Calculated properties

Ti₂ZnN [#63], Hᵢ defect; DFT (r2SCAN); single-atom hydrogen binding energy in the host 0.40 eV; volume change on inserting one H atom 1.2 Å^3; ΔM_tot of the cell on adding one H atom 0.00 μB
FeRhAs₄ [#10]; DFT (r2SCAN); volume per atom 16.3 Å^3/atom
K₂PdF₅ [#123], (111)-oriented surface; HSE06, as a correction to r2SCAN+rVV10; ionisation energy calculated with HSE06 7.40 eV; E_vac − E_C (HSE06) 4.56 eV
TiVB₂ [#38]; DFT (r2SCAN); B_0 247 GPa
RbTlSiS₃ [#12]; derived from HSE06, and from the study of self-trapping (r2SCAN, with the carrier's self-interaction removed), with any spin-orbit correction; calculated separation of the self-trapped hole level from the CBM (any SOC correction included in the gap) 2.05 eV
HfB₂O₅ [#14]; DFT (r2SCAN); volume per atom 8.5 Å^3/atom
BaSrPb2O6 [Pmc21]; r2SCAN+rVV10; B_0 125 GPa
HoBr₂F [#194]; HSE06+D3 (remark: 4f levels left out); calculated smallest direct gap 4.95 eV; calculated energy gap including spin-orbit interaction 4.79 eV
Zn₅In₂Te₈ [#119]; hybrid DFT (HSE06); p-type Fermi surface complexity factor calculated with the HSE06 hybrid functional 1.0; hole mass m_h along the lowest-mass direction with the HSE06 hybrid functional 0.48 m_e; maximum effective mass of holes over all directions with the HSE06 hybrid functional 0.62 m_e; minimum vertical separation between the two highest valence bands near the VBM (HSE06) 0.02 eV; assured valence-band Fermi surface complexity factor N_v*K* from HSE06 1.0; assured HSE06 hole DOS effective mass 0.56 m_e
LaHfN₂ [#166], (101̄4)-oriented surface, sites: 1; RPA, on RPBE's structures; RPA adsorption energy of F -2.42 eV
LaIn2Bi [P4/mmm]; DFT-PBEsol; ΔE_f -0.57 eV per atom
Ni₉O₁₀ [#2], (103̄)-oriented surface; learned potential, on a structure that it relaxed and DFT didn't; ΔE_H* (MLFF energy and relaxation, not DFT-relaxed) -1.58 eV; CH₃ adsorption energy E_ads by machine-learned force field (MLFF-optimised geometry, not re-optimised with DFT) -0.11 eV; MLIP-predicted ΔE_H* − ΔE_CH₃* on a structure relaxed with the MLIP only -1.47 eV
Mn₁₂Ge₅ [#87]; DFT (r2SCAN); G-modulus 39 GPa; Young's modulus of elasticity 99 GPa
Rb₇Na₄PbCe₄F₂₄ [#3]; r2SCAN+U (remark: the magnetic order is undecided); magnetization M 0.07 μB/atom
ZnInPS [R3m]; HSE06+D3; volume per atom 22.2 Å^3/atom
CsYCdSe₃ [#63]; G0W0 with spin-orbit coupling; calculated energy gap 3.64 eV [measured: optical gap = 2.54 eV (for light along the 11.1 Å axis, at an unstated temperature, by optical absorption, on a single crystal)]